Calculated properties

Compound  Symmetry  System  experimental value  Method  Remark  Result
rocksalt TaC  Fm-3m  -  a = 4.44 Å (rock-salt)  B3LYP  -  lattice constant a 4.490 Å
NaCl-type BaO  -  -  -  PET-OMATPES (a learned potential that was trained on r2SCAN), at its own relaxed structure and not DFT's  -  volume 21.2 Å³/atom
FeAl2O4  Fd-3m  -  a = 8.12 Å (H1_1 (spinel type), diffraction)  HSE06+D3  D3 may have made this false  lattice constant a 8.078 Å
Li2SO4·H2O  P2_1  -  refractive index = 1.4588 (single crystal, at 1709 nm, middle principal value, 298 K), size of the birefringence = 0.025 (single crystal, at 532 nm)  DFT (LDA)  of the electrons alone, at long wavelengths  refractive index 1.54; birefringence 0.0460
Sc2Al  P63/mmc  -  -  DFT-r2SCAN  -  spin moment of Sc 0.31 μB
perovskite FeDyO3  -  -  a = 5.596, b = 7.629, c = 5.301 Å (293 K, diffraction, on the paper's own axes)  DFT-HSE06  -  lattice constant a 5.582 Å; lattice constant b 7.606 Å; lattice constant c 5.268 Å
rocksalt TbN  -  -  volume = 15.01 Å³/atom (diffraction)  optB88-vdW  -  volume 15.0 Å³/atom
AlFe3  Fm-3m  -  -  OFR2  -  volume 11.5 Å³/atom
delta-AlO2H  Pmn2_1  -  a = 2.832, b = 4.224, c = 4.713 Å (diffraction, on the paper's own axes)  RPBE  -  lattice constant a 2.881 Å; lattice constant b 4.332 Å; lattice constant c 4.836 Å
monoclinic KClO3  P2_1/m  -  band gap = 8.0 eV (reflection and photoemission yield spectra)  revPBE  -  computed band gap 5.54 eV
IrNb  P4/mmm  -  bulk modulus = 301 GPa (CuAu type)  revPBE+D3  -  bulk modulus 289 GPa
weissbergite (TlSbS2)  P-1  -  static permittivity = 11.891 (300 K)  DFT-r2SCAN  -  static permittivity 57.0
CuCa2O3  Immm  -  -  DFT-r2SCAN  -  bulk modulus 126 GPa
orthorhombic ZnSb  Pbca  on the r2SCAN structure  -  G0W0 from HSE06  -  computed least direct gap 0.98 eV
1T-PtS2  -  -  band gap = 0.95 eV (layer-type structure)  r2SCAN, corrected for spin-orbit coupling  -  computed band gap 1.27 eV
FeGeO6H6  P1  -  -  DFT-r2SCAN  -  isotropic shear modulus 51.0 GPa; isotropic Young's modulus 127 GPa; isotropic Poisson's ratio 0.248
Heusler GaHfNi2  -  -  -  vdW-DF3-opt2  -  net moment 0.00 μB/atom
filled skutterudite CeFe4P12  Im-3  -  bulk modulus = 162 GPa (filled skutterudite, high-pressure X-ray diffraction)  r2SCAN, Reuss's bound at 300 K  -  bulk modulus 163 GPa
orthoferrite FeYO3  -  using the r2SCAN+U-optimized structure  band gap = 2.6 eV  HISS  -  computed least direct gap 4.64 eV
Ni3S2  R32  -  -  PBE0  -  net moment 0.00 μB/atom
B2 RhHf  -  -  -  BEEF-vdW  -  spin moment of Rh 0.00 μB
cubic GaN  -  -  GaN (P63mc): formation enthalpy = -130 kJ/mol, or -0.67 eV per atom (a quantity whose measured values have been debated)  MS2  -  energy of formation -0.48 eV/atom
marcasite-type OsSb2  -  -  -  r2SCAN0  -  computed least direct gap 2.24 eV
ZnTm2BaO5  Pnma  -  volume = 13.57 Å³/atom (diffraction)  DFT (LDA)  -  volume 12.7 Å³/atom